Calculated properties

We ran HSE06 on InSc2YN4 (P4mm, tetragonal) (-2.25% biaxial strain in the (001) plane) and found that its calculated minimum vertical band gap is 1.416 eV.

We ran GGA-PBEsol on Cu7AgO4 (C2/m, monoclinic) (+4.5% biaxial strain in the (001) plane) and found that its volume is 13.3 Å^3/atom.

When NiCo2VSi2 (P21/m, monoclinic) (-1% uniaxial strain along [001]) is calculated with PET-OMat-S (machine-learned potential), the elastic strain energy is 0.824 meV per atom and the longitudinal stress in uniaxial tension (+) or compression (−) is -2.228 GPa.

We ran HSE06@PBE on Ge4SSe3 (Pmc21, orthorhombic) (-3% uniaxial strain along [100], other dimensions held) and found that its calculated minimum vertical band gap is 1.183 eV.

When Zn2Cd4SeS5 (P3m1, trigonal) is calculated with GGA-PBEsol (remark: without LO-TO splitting), the highest phonon wavenumber at q = 0 (without LO–TO splitting) is 328 cm-1.

We ran GGA-PBEsol on Cd2C (Fm-3m, cubic) (remark: without LO-TO splitting) and found that its highest phonon wavenumber at q = 0 (without LO–TO splitting) is 166 cm-1.

We ran r²SCAN on tetragonal TiBaO3 (P4mm, tetragonal) (remark: without LO-TO splitting) and found that its highest phonon wavenumber at q = 0 (without LO–TO splitting) is 552 cm-1. As measured, it has a highest zone-centre phonon of 515 cm⁻¹ (single crystal, Raman).

We ran GGA-PBEsol on bcc Fe and found that its lattice parameter along the a axis is 2.789 Å, its D_calc is 8.553 g cm⁻³ and its nearest-neighbor distance averaged over all atoms is 2.415 Å. Experimentally, it has a = 2.87 Å (α) and a density of 7.86 g/cm³ (pure).

When Pd5CoGe3 (Amm2) is calculated with PET-OMat-S (machine-learned potential), the volume is 14.9 Å^3/atom.

When Zr5C3Si2 (R-3m) (at 3 GPa) is calculated with LDA, the volume is 14.7 Å^3/atom.

We ran r²SCAN on AlBSb2 (C2/m, monoclinic) and found that its density of states within about 0.4 eV of the Fermi energy is 0.147 states/eV per atom.

We ran rev-vdW-DF2 on Ag2LiNa2F5 (Imm2, orthorhombic) (at 12 GPa) and found that its calculated energy band gap is 0.74 eV.

When ReSSe (P63mc, hexagonal) is calculated with PBE+D3(BJ), the enthalpy of formation is -0.27 eV per atom.

We ran LDA on Ni3Co3Mg2C2 (Pmmm, orthorhombic) and found that its density of states within about 0.2 eV of the Fermi energy is 0.551 states/eV per atom.

When Hg3Sb2 (Pn-3m, cubic) is calculated with GGA-PBEsol, the enthalpy of formation is 0.21 eV per atom.

We ran GGA-PBE on TiNaSi2O6 pyroxene (C2/c, monoclinic) (+0.75% uniaxial strain along [100]) and found that its lattice parameter along the a axis is 10.01 Å, its b-axis length is 8.806 Å, its lattice parameter c is 5.315 Å, its D_calc is 3.297 g cm⁻³, its nearest-neighbor distance averaged over all atoms is 1.747 Å and its minimum distance from Ti to its nearest neighbors is 1.995 Å. Experimentally, TiNaSi2O6 (C2/c) has a = 9.692, b = 8.874, c = 5.301 Å (single crystal, single-crystal X-ray diffraction, on the paper's own axes).